Simulation summary

Sr2BiSbO6 (R-3) by MACE-MPA-0 (machine-learned potential) → shear modulus (Hill average) 42.89 GPa, Young's modulus (Hill average) 114.7 GPa, elastic constant C11 206.7 GPa, elastic constant C12 102.8 GPa, elastic constant C13 72.08 GPa, elastic constant C33 162.7 GPa
CrB-type vanadium monoboride (Cmcm) by mBEEF → computed band gap 0.0 eV [experimental value: band gap 0 eV (metallic, no gap)]
SrCuPb (P63/mmc) by MS0 (remark: doubtful: it relaxed to a cell whose proportions differ from the given one's by over 8%) → computed band gap 0.0 eV
V12Cu3Ni (I4/mmm), on the lattice of Ti12Cu3Ni by HSE12s → computed band gap 0.0 eV
Cd2ZnSe3 (P3m1) by DFT-LDA → computed band gap 0.4 eV [experimental value: Cd2ZnSe3 (alloy, P63mc): band gap 1.99 eV (295 K, photoluminescence)]
3R-silver indium oxide, -1% biaxial strain in the (11-20) plane by GGA-PBEsol (remark: doubtful: the gap is so narrow that the bands may be inverted) → hole mass (harmonic mean over directions) 0.872 m_e
NbMoCr2C2 (Pm) by HSE03 → density of states within about 0.2 eV of the Fermi level 0.594 states/eV per atom
orthorhombic barium disilicide by GW (G₀W₀@r²SCAN) → computed smallest direct gap 1.545 eV [experimental value: BaSi2 (Pnma): smallest direct gap 1.39 eV (film, 500 nm, 295 K, direct absorption edge from photocurrent spectrum)]
Cs2Tl3I2Br3 (C2/m) by GGA-PBEsol → mean electron effective mass 0.76 electron masses
holmium oxyfluoride (HoOF) (R-3m) by HSE06 hybrid DFT → volume 13 Å³ per atom
Ta4ReWMnFe (Pmm2) by HSE06 hybrid DFT (remark: doubtful) → volume 16 Å³ per atom
Fe7Pd9 (I4/mmm) by HSE06 hybrid DFT (remark: not the ground state) → formation energy -0.4 eV per atom
Na2AlBO4 (I-4) by TASK → computed band gap 7.6 eV
CH3N3O2S (P-1), +1% uniaxial strain along [001] by HSE06+D3 → computed smallest direct gap 5.875 eV, hole mass (harmonic mean over directions) 4.559 m_e, energy relative to the unstrained cell 0.033 meV/atom, uniaxial stress, positive in tension 0.043 GPa
2H-strontium nickelate, at 9 GPa by GGA-PBEsol → volume 11 Å³ per atom
Na4MgSi2Se6 (C2), -2% uniaxial strain along [100] by B1WC → computed band gap 3.7 eV [experimental value: unstrained Na4MgSi2Se6 (monoclinic, C2): band gap 2.85 eV]
BaB2HfO6 (R-3) by HSE06 hybrid DFT → computed smallest direct gap 6.654 eV, hole mass (harmonic mean over directions) 3.608 m_e
sulfur (S) (R-3m), at 1.5 GPa by SCAN+rVV10 → density of states within about 0.2 eV of the Fermi level 0.304 states/eV per atom, mean Fermi velocity 8.792 10⁵ m/s
Fe4Co4PtNi (Amm2), at 15 GPa by GGA-PBEsol → longest distance from Fe to its first shell of neighbours 2.524 Å, change in volume -6.475 %
Ti2SiMoC4 (P3m1), -2% biaxial strain in the (0001) plane by r2SCAN meta-GGA → computed band gap 0.0 eV
HfNi6Ge6 (P6/mmm), +0.75% biaxial strain in the (0001) plane by r²SCAN+SOC → density of states within about 0.4 eV of the Fermi level 0.548 states/eV per atom, energy relative to the unstrained cell 1.389 meV/atom, mean in-plane stress, positive in tension 2.210 GPa
InGa2BP4 (P-4m2) by GGA-PBEsol → mean electron effective mass 0.30 electron masses
InGaF6 (R-3) by SevenNet-l3i5 (machine-learned potential) → shear modulus (Hill average) 30.12 GPa, Young's modulus (Hill average) 66.21 GPa, elastic constant C11 58.90 GPa, elastic constant C12 -11.48 GPa, elastic constant C13 24.96 GPa, elastic constant C33 87.76 GPa
Sr2LaSnO (P4/mmm) by r2SCAN meta-GGA → formation energy -1.6 eV per atom